Calculated properties

* orthorhombic Hf3NiN (Cmcm): PET-OMat-S (machine-learned potential) VRH shear modulus G 80.06 GPa, polycrystalline Young's modulus (Hill) 206.7 GPa, Poisson's ratio νH in the Hill approximation 0.291, longitudinal sound velocity vl (polycrystalline) 4.593 km s⁻¹, S-wave velocity of the polycrystalline material 2.494 km s⁻¹, Debye temperature from elastic constants 330.9 K
* Ag4TeSe5 (I4/m): SevenNet-l3i5 (machine-learned potential) formation energy per atom -0.04 eV atom⁻¹
* monoclinic BaPO3 (C2/m): MACE-MPA-0 (machine-learned potential) volume 14.1 A^3/atom
* Cd3Al2Se6 (R3): SevenNet-0 (machine-learned potential) volume 28.6 A^3/atom
* tetragonal CsK2AsO4 (I-42m), at 10 GPa: r2SCAN+D4 calculated electronic band gap 5.07 eV
* rhombohedral Cd3Zn4Se7 (R3m), -2% biaxial strain in the (0001) plane: HSE06 hybrid DFT lattice constant a 4.073 angstrom, lattice constant c 72.87 angstrom, density 5.481 g/cc, mean nearest-neighbour distance 2.503 angstrom, shortest Cd nearest-neighbour distance 2.596 angstrom, distance from Cd to its farthest first-shell neighbor 2.640 angstrom
* cubic MgCuPtAl (F-43m): DFT (PBEsol) electrical resistivity at 300 K 7.0 μΩ-cm
* tetragonal Ni5SbTe2 (I4/mmm): vdW-DF-cx electronic density of states near the Fermi level (within about 0.2 eV) 0.706 states/eV per atom
* Ga7NAs6 (R3): GFN1-xTB (tight binding) volume 22.0 A^3/atom
* Ga5AlN2P4 (P3m1): DFT (PBEsol) volume 17.1 A^3/atom
* orthorhombic CsHg2InSe4 (I222): PET-MAD-S 1.6+D3(BJ) (machine-learned potential) (remark: without LO-TO splitting) highest optical phonon frequency at Γ 243 cm⁻¹
* rhombohedral Cd5ZnSSe5 (R3): r2SCAN0 calculated electronic band gap 2.77 eV
* tetragonal MnRh2Sn (I4/mmm): HSE06 hybrid DFT volume 15.3 A^3/atom; vs expt.: MnRh2Sn (Fm-3m): volume 15.20 Å³/atom (diffraction)
* wurtzite ZnTe (P63mc), +1% biaxial strain in the (11-20) plane: DFT (PBEsol) softest optical mode frequency at q = 0 (negative if unstable) 40.60 cm⁻¹
* tetragonal FrNa2AsSe4 (I-42m): PET-MAD-S 1.6 (machine-learned potential) VRH shear modulus G 6.43 GPa, polycrystalline Young's modulus (Hill) 17.49 GPa, elastic stiffness constant C11 38.63 GPa, elastic stiffness constant C12 19.68 GPa, elastic stiffness constant C13 13.01 GPa, elastic stiffness constant C33 25.33 GPa
* trigonal SrSnWO6 (P312): r2SCAN meta-GGA softest optical mode frequency at q = 0 (negative if unstable) 75.62 cm⁻¹, relative permittivity εr (electronic contribution, averaged over directions) 3.850, n∞ (orientational average) 1.962, double refraction (ne − no) -0.295